{"formula": "rhombohedral ordered InTe0.5Se0.5", "sg": "R3m, no. 160", "xc": "PET-OMat-S+D3(BJ) (machine-learned potential)", "shear modulus (Hill average) [GPa]": 12.85, "Young's modulus (Hill average) [GPa]": 33.16, "elastic constant C11 [GPa]": 55.46, "elastic constant C12 [GPa]": 19.84, "elastic constant C13 [GPa]": 14.36, "elastic constant C33 [GPa]": 36.19}
{"formula": "In3Al", "sg": "I4/mmm", "xc": "SevenNet-l3i5 (machine-learned potential)", "remark": "doubtful: it relaxed to a cell whose proportions differ from the given one's by over 8%", "energy of formation [eV per atom]": 0.1}
{"formula": "orthorhombic ordered Sn0.5Ge0.5", "sg": "Pmma, no. 51", "case": "at 6 GPa", "xc": "GGA-PBEsol", "lattice constant a [Å]": 4.161, "lattice constant b [Å]": 4.198, "lattice constant c [Å]": 5.970, "density [g/cm³]": 6.094, "mean distance to the nearest neighbour [Å]": 2.508, "mean distance from the Sn site to its 4 nearest neighbours [Å]": 2.634}
{"formula": "InGaAl2P4", "sg": "R3m", "case": "-0.75% uniaxial strain along [0001]", "xc": "GGA-PBEsol", "hole mass (harmonic mean over directions) [m_e]": 0.350, "energy relative to the unstrained cell [meV/atom]": 0.548, "uniaxial stress, positive in tension [GPa]": -1.045}
{"formula": "GaN", "case": "at 8 GPa", "experimental value": "GaN (P63mc) at ambient pressure: volume = 11.52 Å³/atom (diffraction)", "xc": "Stillinger-Weber (force field)", "volume [Å³ per atom]": 11}
{"formula": "hexagonal In2Si3O9", "sg": "P63/mcm, no. 193", "xc": "GGA-PBE", "mean electron mass [electron masses]": 0.38}
{"formula": "Ga3AlP3As", "sg": "R3m", "xc": "GGA-PBEsol", "calculated smallest direct gap [eV]": 1.374}
{"formula": "cubic RbSrLaMoO6", "sg": "F-43m, no. 216", "xc": "GGA-PBEsol", "mean electron mass [electron masses]": 0.67}
{"formula": "monoclinic Sb4As3I3", "sg": "Cm, no. 8", "case": "+4.5% uniaxial strain along [001]", "xc": "DFT-LDA", "density of states within about 0.2 eV of the Fermi level [states/eV per atom]": 0.204}
{"formula": "HfZr2CN2", "sg": "C2/m", "case": "+1% biaxial strain in the (001) plane", "xc": "GGA-PBEsol", "lattice constant a [Å]": 16.96, "lattice constant b [Å]": 3.268, "lattice constant c [Å]": 5.581, "density [g/cm³]": 9.148, "mean distance to the nearest neighbour [Å]": 2.274, "shortest distance from Hf to its first shell of neighbours [Å]": 2.252}
{"formula": "VCrMo4N6", "sg": "P3m1", "xc": "PET-OMat-S (machine-learned potential)", "shear modulus (Hill average) [GPa]": 208.6, "Young's modulus (Hill average) [GPa]": 512.5, "elastic constant C11 [GPa]": 493.8, "elastic constant C12 [GPa]": 153.9, "elastic constant C13 [GPa]": 222.6, "elastic constant C33 [GPa]": 719.5}
{"formula": "tetragonal ordered InP0.125As0.875", "sg": "I-42m, no. 121", "case": "+0.75% biaxial strain in the (110) plane", "xc": "GGA-PBEsol", "calculated band gap [eV]": 0.0}
{"formula": "orthorhombic ordered Ge0.375Si0.625", "sg": "Amm2, no. 38", "xc": "HSE06@PBE", "calculated band gap [eV]": 1.0}
{"formula": "trigonal CoNi7Si4", "sg": "P-3m1, no. 164", "case": "at 20 GPa", "xc": "GGA-PBEsol", "density of states within about 0.4 eV of the Fermi level [states/eV per atom]": 0.523}
{"formula": "Sr2NbTiO6", "sg": "P4/mmm", "case": "+1.5% biaxial strain in the (110) plane", "xc": "PET-OMAD-S (machine-learned potential)", "volume [Å³ per atom]": 13}
{"formula": "zincblende AlP", "case": "+2.4% biaxial strain in the (110) plane", "experimental value": "unstrained AlP (zincblende, F-43m): zone-centre TO phonon = 54.5 meV", "xc": "SevenNet-l3i5+D3(BJ) (machine-learned potential)", "remark": "without LO-TO splitting", "top optical phonon [cm⁻¹]": 395}
{"formula": "Mg3CdZn2Te6", "sg": "P3m1", "xc": "GGA-PBE", "calculated smallest direct gap [eV]": 1.193}
{"formula": "trigonal SnPb5Si2", "sg": "P3m1, no. 156", "xc": "PET-OMat-S (machine-learned potential)", "bulk modulus [GPa]": 33}
{"formula": "orthorhombic BrF3", "sg": "Cmc21, no. 36", "experimental value": "volume = 16.07 Å³/atom (diffraction)", "xc": "rev-vdW-DF2", "volume [Å³ per atom]": 16}
{"formula": "orthorhombic Hf3VO8", "sg": "Pmmm, no. 47", "xc": "PET-OMat-S (machine-learned potential)", "remark": "without LO-TO splitting", "top optical phonon [cm⁻¹]": 749}
{"formula": "orthorhombic WTi2ReS8", "sg": "Pmm2, no. 25", "xc": "r2SCAN+D3(BJ)", "volume [Å³ per atom]": 18}
{"formula": "tetragonal PrBiSe2Cl2", "sg": "P4mm, no. 99", "case": "on the lattice of PrBiTe2Cl2", "xc": "HSE", "largest spin moment on one atom [μB]": 1.911}
{"formula": "trigonal PtBi2", "sg": "P31m, no. 157", "case": "+1.2% biaxial strain in the (0001) plane", "xc": "GGA-PBE", "strain normal to the (0001) plane [%]": -1.356}
{"formula": "fluorite-type NiSi2", "case": "+0.75% biaxial strain in the (001) plane", "experimental value": "unstrained NiSi2 (Fm-3m): volume = 13.17 Å³/atom (diffraction)", "xc": "DFT-LDA", "volume [Å³ per atom]": 13}